First-principles data

- SrYMg₄Pt₂ in Amm2, no. 38, under uniaxial strain of -1% in the [100] direction: rev-vdW-DF2 density of states N(E) averaged over approximately EF ± 0.2 eV 0.595 states/eV per atom
- Ir₃Au in I4/mmm, no. 139: OFR2 density of states N(E) averaged over approximately EF ± 0.2 eV 1.081 states/eV per atom, ⟨vF⟩ 3.910 10⁵ m/s
- Pt2Ti3Si4 in P3m1: r²SCAN density of states N(E) averaged over approximately EF ± 0.2 eV 0.819 states/eV per atom
- La₂Cu₂Au₃ in C2/m, no. 12: PBEsol density of states N(E) averaged over approximately EF ± 0.2 eV 0.603 states/eV per atom
- Pd3AgCu2Au2 in R3m, on the lattice of Ni3AgCu2Au2: PBEsol density of states N(E) averaged over approximately EF ± 0.2 eV 0.357 states/eV per atom
- CePt4In in F-43m, -1% biaxial strain in the (001) plane: rev-vdW-DF2 (remark: doubtful: the average over energy may be far from the value at the Fermi level itself, and can even change the other way) density of states N(E) averaged over approximately EF ± 0.2 eV 0.982 states/eV per atom
- Nb₃Mo₃GaGe in R3, no. 146, using the Nb₃Mo₃SnGe cell parameters: PBEsol density of states N(E) averaged over approximately EF ± 0.2 eV 0.677 states/eV per atom, GH 94.94 GPa, Hill-averaged Young's modulus 242.4 GPa, single-crystal elastic constant C11 303.7 GPa, single-crystal elastic constant C12 115.1 GPa, single-crystal elastic constant C13 125.4 GPa
- B2 CoGa, under uniaxial strain of +1.2% in the [001] direction: HISS density of states N(E) averaged over approximately EF ± 0.2 eV 0.258 states/eV per atom, ⟨vF⟩ 3.536 10⁵ m/s
- InB₃N₃Sb in P3m1, no. 156: rev-vdW-DF2 density of states N(E) averaged over approximately EF ± 0.2 eV 0.091 states/eV per atom
- MgCu₅ in P-62m, no. 189: OFR2 density of states N(E) averaged over approximately EF ± 0.2 eV 0.296 states/eV per atom
- HfCuIr₂Co₂Al₂ in P-4m2, no. 115, (001) in-plane biaxial strain of +1.5%: BLYP density of states N(E) averaged over approximately EF ± 0.2 eV 0.373 states/eV per atom
- LaMgGa in P6₃/mmc, no. 194: PBEsol density of states N(E) averaged over approximately EF ± 0.2 eV 0.878 states/eV per atom
- Zr₃CrAl₂C₂ in P3m1, no. 156: PBEsol density of states N(E) averaged over approximately EF ± 0.2 eV 0.473 states/eV per atom, spin polarization P close to the Fermi level 3.36 %, maximum local spin moment 1.144 Bohr magnetons
- alpha′-Ag₃In in Pm-3m, no. 221, uniaxially strained by +2.4% along [110], zero transverse strain: vdW-DF2 density of states N(E) averaged over approximately EF ± 0.2 eV 0.358 states/eV per atom, ⟨vF⟩ 10.72 10⁵ m/s, energy relative to the unstrained structure 1.706 meV per atom, uniaxial stress (tension positive) 1.129 GPa
- Mg₄Rh₂PtAu in R-3m, no. 166, (0001) in-plane biaxial strain of +1%: PBEsol density of states N(E) averaged over approximately EF ± 0.2 eV 0.188 states/eV per atom, energy relative to the unstrained structure 2.472 meV per atom, average in-plane stress (tensile positive) 2.631 GPa
- RuCuAl4 in C2/m, +3% uniaxial strain along [100]: PBEsol density of states N(E) averaged over approximately EF ± 0.2 eV 0.241 states/eV per atom, energy relative to the unstrained structure 5.900 meV per atom, uniaxial stress (tension positive) 4.183 GPa
- HgCu₅ in P4/mmm, no. 123: r2SCAN+D4+SOC density of states N(E) averaged over approximately EF ± 0.2 eV 0.284 states/eV per atom, energy difference ΔE with respect to the P-62m phase 1.70 meV per atom
- Fe₅Sn in P-3m1, no. 164, (0001) in-plane biaxial strain of -3%: PBEsol density of states N(E) averaged over approximately EF ± 0.2 eV 0.762 states/eV per atom, spin polarization P close to the Fermi level -26.86 %, maximum local spin moment 2.376 Bohr magnetons, average in-plane stress (tensile positive) -12.22 GPa
- TaNb3As2P2 in C2, +4.5% biaxial strain in the (001) plane: WC density of states N(E) averaged over approximately EF ± 0.2 eV 0.205 states/eV per atom
- Ti₄VIn₃ in I4/mmm, no. 139, under uniaxial strain of +1% in the [100] direction: LDA density of states N(E) averaged over approximately EF ± 0.2 eV 0.643 states/eV per atom
- ScTe₄ in P4/mcc, no. 124: r²SCAN (remark: doubtful) density of states N(E) averaged over approximately EF ± 0.2 eV 0.355 states/eV per atom
- L10 NiPt in P4/mmm, +2.4% biaxial strain in the (100) plane: r²SCAN density of states N(E) averaged over approximately EF ± 0.2 eV 1.027 states/eV per atom, ⟨vF⟩ 4.019 10⁵ m/s, spin polarization P close to the Fermi level -64.92 %, maximum local spin moment 0.969 Bohr magnetons, energy relative to the unstrained structure 17.32 meV per atom, average in-plane stress (tensile positive) 8.634 GPa; vs experimental value: unstrained Ni0.5Pt0.5 (alloy, Fm-3m): ordered moment 0.28 μB (for Ni, magnetic diffuse neutron scattering)
- In₂Cu₂BiSb in P-4m2, no. 115, P = 1 GPa: PBEsol (remark: doubtful: the k-mesh, or the interpolation on it, may be too coarse) density of states N(E) averaged over approximately EF ± 0.2 eV 0.500 states/eV per atom
- CdLi₅ in P-62m, no. 189: vdW-DF2 density of states N(E) averaged over approximately EF ± 0.2 eV 0.420 states/eV per atom
- ZrVNi₂Ge₄ in P4mm, no. 99, using the ZrTiNi₂Ge₄ cell parameters: BEEF-vdW density of states N(E) averaged over approximately EF ± 0.2 eV 0.697 states/eV per atom, spin polarization P close to the Fermi level -18.26 %, maximum local spin moment 0.697 Bohr magnetons
- BaSr₂Zn₄ in Immm, no. 71: r²SCAN density of states N(E) averaged over approximately EF ± 0.2 eV 0.832 states/eV per atom
- AuAg6 in R-3m, at 10 GPa: r²SCAN density of states N(E) averaged over approximately EF ± 0.2 eV 0.256 states/eV per atom
- Sr₂FeNbO₆ in C2/m, no. 12: LDA (remark: not the ground state) density of states N(E) averaged over approximately EF ± 0.2 eV 0.593 states/eV per atom, spin polarization P close to the Fermi level -62.80 %, maximum local spin moment 1.254 Bohr magnetons
- Li₃SbSe₄ in I4/mmm, no. 139: LDA density of states N(E) averaged over approximately EF ± 0.2 eV 0.701 states/eV per atom
- Ta2W3N5 in Amm2: r²SCAN density of states N(E) averaged over approximately EF ± 0.2 eV 0.374 states/eV per atom
- Fe₅CoRh₂ in I4/mmm, no. 139, (001) in-plane biaxial strain of -2.25%: rMS-RPBEl density of states N(E) averaged over approximately EF ± 0.2 eV 0.503 states/eV per atom, spin polarization P close to the Fermi level -49.58 %, maximum local spin moment 3.010 Bohr magnetons
- fcc Ag, (111) in-plane biaxial strain of +0.75%: HSE06 density of states N(E) averaged over approximately EF ± 0.2 eV 0.238 states/eV per atom, ⟨vF⟩ 16.08 10⁵ m/s